DFT results

Compound  Space group  Case  Method  Remark  Result  experiment
Ba3Hf3AsP5  Cm, No. 8  -  MS0  doubtful: it includes the strain energy of another functional's geometry  mixing energy relative to BaHfAs2 and BaHfP2 in the R-3m structure 1.410 meV per atom  -
SrTa4O11  P6_322, No. 182  -  r2SCAN+rVV10  -  E_f -3.26 eV/atom  -
WMoTe4  Cmm2, No. 35  nanosheet, number of layers: 1  hybrid DFT (HSE06)  -  calculated Eg (direct) 1.479 eV; hole effective mass mh* harmonically averaged over directions 0.467 m_e  -
Na2CrF4  P2_1/c, No. 14  -  hybrid DFT (HSE06)  -  lattice parameter along the a axis 3.383 Å; b-axis lattice constant 9.515 Å; unit-cell edge length c 5.681 Å; volumetric mass density 3.165 g/cm^3; average nearest-neighbor distance 2.068 Å; β (conventional cell) 93.61 degrees  a = 3.348 Å (single crystal, single-crystal X-ray diffraction, on the paper's own axes)